{"formula": "HfTiO₄ (hafnium titanate)", "sg": "Pc, monoclinic", "case": "(010)-oriented surface, film thickness 5.3 Å", "xc": "hybrid DFT (HSE06)", "remark": "doubtful: the cells may differ in a second way, such as a distortion that only some of them made, so their differences needn't come from the stated change", "theoretical E_g (direct) [eV]": 5.446}
{"formula": "In₂GaAl₂Sb₅(112̄0) slab", "sg": "R3m, rhombohedral", "case": "film thickness 6.8 Å", "xc": "DFT (PBE)", "theoretical E_g (direct) [eV]": 0.440}
{"formula": "B₂NP(112̄0) slab", "sg": "R3m, rhombohedral", "case": "film thickness 7.3 Å", "xc": "vdW-DF2", "theoretical E_g (direct) [eV]": 1.234}
{"formula": "zincblende gallium arsenide(110) slab", "case": "film thickness 4.1 Å", "xc": "HSE06@PBE", "theoretical E_g (direct) [eV]": 2.459, "lab value": "bulk GaAs (cubic, F-43m): band gap = 1.42 eV (direct)"}
{"formula": "ZnSiPAs", "case": "(11-20) film, about 8 Å thick (on the ordered crystal's own axes)", "xc": "optB86b-vdW", "theoretical E_g (direct) [eV]": 0.247}
{"formula": "Sc₅AlN₆", "sg": "P31m, trigonal", "xc": "hybrid DFT (HSE06)", "theoretical E_g (direct) [eV]": 1.720}
{"formula": "MgO", "sg": "Fm-3m", "xc": "HSE06@PBE", "theoretical E_g (direct) [eV]": 6.632, "lab value": "band gap = 7.7 eV (rock salt)"}
{"formula": "NaCl-type sodium bromide", "xc": "DFT (PBE)", "theoretical E_g (direct) [eV]": 4.075, "lab value": "optical gap = 6.7 eV (lowest absorption peak)"}
{"formula": "NaGeI₃", "sg": "P2₁/m, monoclinic", "case": "sheet, 2-layer stack", "xc": "r2SCAN+rVV10", "theoretical E_g (direct) [eV]": 2.938}
{"formula": "rutile-type zirconia(100) slab", "sg": "P4₂/mnm, tetragonal", "case": "film thickness 9.7 Å", "xc": "MS2", "theoretical E_g (direct) [eV]": 4.248, "lab value": "bulk ZrO2 (monoclinic, P21/c): smallest direct gap = 5.3 eV (electron energy loss spectroscopy)"}
{"formula": "zincblende aluminum antimonide(110) slab", "case": "film thickness 8.8 Å", "xc": "HSE06@PBE", "theoretical E_g (direct) [eV]": 1.831, "lab value": "bulk AlSb (zincblende, F-43m): smallest direct gap = 2.3 eV (0 K, at zone centre)"}
{"formula": "zincblende indium phosphide(110) slab", "sg": "F4̄3m, cubic", "case": "film thickness 16.6 Å", "xc": "HSE06@PBE", "theoretical E_g (direct) [eV]": 1.681, "lab value": "bulk InP (F-43m): band gap = 1.35 eV (300 K)"}
{"formula": "Sb₂Te₃ (antimony telluride)", "sg": "R3̄m, rhombohedral", "case": "sheet, layer number N = 1", "xc": "r2SCAN+D4", "theoretical E_g (direct) [eV]": 1.050}
{"formula": "AgCu₃O₂", "sg": "Cmce, orthorhombic", "xc": "r2SCAN+D4", "theoretical E_g (direct) [eV]": 0.733}
{"formula": "monoclinic sodium hydroxide(010) slab", "sg": "P2₁/m, monoclinic", "case": "film thickness 5.1 Å", "xc": "DFT (PBEsol)", "theoretical E_g (direct) [eV]": 2.552}
{"formula": "Ti₂SnN₃Br(110) slab", "sg": "P4/mmm, tetragonal", "case": "film thickness 4.3 Å", "xc": "DFT (PBE)", "theoretical E_g (direct) [eV]": 0.381}
{"formula": "YInB2N4", "sg": "Cm", "case": "(010) surface, 4.3 Å film", "xc": "HSE06@PBE", "theoretical E_g (direct) [eV]": 1.801}
{"formula": "AlB3P4", "sg": "C2/m", "case": "sheet, 2 layers", "xc": "rVV10", "theoretical E_g (direct) [eV]": 0.310}
{"formula": "2H-WTe2", "sg": "P63/mmc", "case": "sheet, 1 layer", "xc": "MS2", "theoretical E_g (direct) [eV]": 1.106}
{"formula": "rock-salt ZnO", "sg": "Fm-3m", "xc": "PBE0@PBE", "theoretical E_g (direct) [eV]": 4.136, "lab value": "ZnO (P63mc): band gap = 3.44 eV"}
{"formula": "Janus SnSSe", "sg": "P3m1", "case": "sheet, 3 layers", "xc": "DFT (LDA)", "theoretical E_g (direct) [eV]": 1.009}
{"formula": "ferroelectric orthorhombic hafnium oxide(100) slab", "case": "film thickness 10.4 Å", "xc": "SCAN", "theoretical E_g (direct) [eV]": 4.588, "lab value": "bulk HfO2 (monoclinic, P21/c): smallest direct gap = 5.61 eV (powder, 300 K, diffuse reflectance)"}
{"formula": "CdZnTe₂(100) slab", "sg": "Pmn2₁, orthorhombic", "case": "film thickness 6.8 Å", "xc": "DFT (r2SCAN)", "theoretical E_g (direct) [eV]": 2.390}
{"formula": "α-quartz germanium dioxide(0001) slab", "case": "film thickness 7.6 Å", "xc": "PBE0@PBE", "theoretical E_g (direct) [eV]": 5.244, "lab value": "bulk GeO2 (hexagonal, quartz type, P3121): band gap = 6.6 eV"}